Simulation summary

We ran r2SCAN on intermetallic Cu3Al (space group P4/mmm) (under uniaxial strain of -4.5% in the [001] direction, other dimensions fixed) and found that its near-Fermi-level density of states (DOS, window half-width ≈ 0.2 eV) is 0.282 states/eV per atom and its ⟨v_F⟩ is 10.57 10⁵ m/s.
We ran TASK on yttrium scandium aluminum nitride (YScAlN3) (space group Imm2) and found that its calculated E_g (direct) is 1.997 eV.
We ran LDA on W3MoTeSe7 (space group Pm) (+1.5% biaxial strain in the (001) plane) and found that its calculated electronic band gap is 0.00 eV.
We ran r2SCAN on sodium vanadium oxide (Na4V2O7) (space group C2/m) and found that its magnetic moment is 0.00 Bohr magnetons per atom.
When ordered Sn0.4Si0.6 (space group C2/m) ([001]–[010] shear strain: +1.2%) is calculated with r2SCAN, the strain energy is 0.623 meV per atom and the shear stress τ is 0.657 GPa.
When SnGeSi2O8 (space group Pmmm) is calculated with PBE, the formation energy from the elements is -1.95 eV atom⁻¹.
We ran LDA on zinc-blende AlP and found that its formation energy from the elements is -0.64 eV atom⁻¹. As measured, it has a formation enthalpy of -0.8628 eV/atom (single crystal, 298 K).
When rock-salt SnTe is calculated with PET-OMat-S (machine-learned potential), the atomic volume is 32.8 Å³ per atom. In experiments on SnTe (Fm-3m), the volume is 31.55 Å³/atom (diffraction).
When tetragonal BaFe2As2 (space group I4/mmm) is calculated with MS2, the atomic volume is 19.0 Å³ per atom. When it is measured, the volume is 20.43 Å³/atom (293 K, diffraction).
When PbGe2C (space group P3m1) (under an applied pressure of 2 GPa) is calculated with LDA, the atomic volume is 18.1 Å³ per atom.
We ran PBE+U on intermetallic EuCr4Al8 (space group I4/mmm) and found that its unit-cell parameter a is 9.035 angstrom and its lattice parameter c is 5.066 angstrom.
We ran PET-OMat-S (machine-learned potential) on zinc-blende CdS (space group F-43m) and found that its polycrystalline longitudinal sound velocity is 4.123 km/s, its transverse wave speed c_T in a polycrystalline solid is 2.000 km/s and its θ_D^el is 225.4 K. Experiment gives CdS (P63mc) a longitudinal speed of sound of 4.5 km/s (300 K) and a transverse speed of sound of 1.76 km/s. Experiment gives CdS (hexagonal, P63mc) a Debye temperature of 215 K.
We ran PBEsol on ruthenium cobalt silicide (RuCo3Si4) (space group R3) (ε_biax = +2% in the (0001) plane) and found that its magnetic moment is 0.11 Bohr magnetons per atom.
When WSeTe (space group Pm) (ε_biax = +2% in the (001) plane) is calculated with r2SCAN, the near-Fermi-level density of states (DOS, window half-width ≈ 0.4 eV) is 0.278 states/eV per atom.
We ran PBE on barium bismuth oxide (Ba2Bi2O5) (space group P2_1/c) ((001) biaxial strain, ε_∥ = +2.4%, ε_⊥ = 0) and found that its calculated E_g (direct) is 2.151 eV.
We ran PBEsol on zinc-blende SiGe (space group F-43m) (remark: doubtful: it includes the strain energy of another functional's geometry) and found that its total energy with respect to the R-3m structure is 2.04 meV per atom.
When KNaGeF6 (space group F-43m) is calculated with PBE, the atomic volume is 15.8 Å³ per atom.
When an ultrathin sheet of hafnium tantalum selenide (Hf2TaSe6) (+3.2% equibiaxial in-plane strain) is calculated with MACE-MPA-0 (machine-learned potential), the strain energy is 16.83 meV per atom and the average in-plane stress σ_2D (+ tensile, − compressive) is 2.036 N/m.
When scandium indium oxide (ScInO3) (space group P6_3/mmc) (ε_biax = -1.5% in the (10-10) plane) is calculated with CHGNet 0.3.0 (machine-learned potential), the atomic volume is 13.1 Å³ per atom.
When intermetallic RhCo (space group P-6m2) (ε_biax = +2% in the (0001) plane) is calculated with PBE, the ⟨v_F⟩ is 3.656 10⁵ m/s, the electron spin polarization in an energy window around E_F is -30.27 %, the highest spin moment of any atom is 2.057 Bohr magnetons, the strain energy is 12.32 meV per atom and the average in-plane stress (tensile positive) is 7.868 GPa.
When AlBNP (space group Cm) (+0.5% uniaxial strain parallel to [001]) is calculated with r2SCAN, the unit-cell parameter a is 12.20 angstrom, the b-axis lattice constant is 3.149 angstrom, the lattice parameter c is 5.100 angstrom, the crystallographic density D_x is 2.852 g/cc, the mean NN distance is 1.796 angstrom and the shortest bond length from B to its first coordination sphere is 1.579 angstrom.
When bismuth thallium aluminum oxide (Bi2TlAlO6) (space group P4/mmm) is calculated with CHGNet 0.3.0 (machine-learned potential), the minimum optical phonon frequency ω_min at the Γ point (imaginary modes negative) is -307.0 1/cm.
We ran PBEsol on GaAlN2 (space group R-3m) (-2% biaxial strain in the (0001) plane) and found that its atomic volume is 8.5 Å³ per atom.
When tantalum selenide (TaSe2) (space group P6_3/mmc) is calculated with PBE+D3(BJ), the near-Fermi-level density of states (DOS, window half-width ≈ 0.2 eV) is 0.815 states/eV per atom.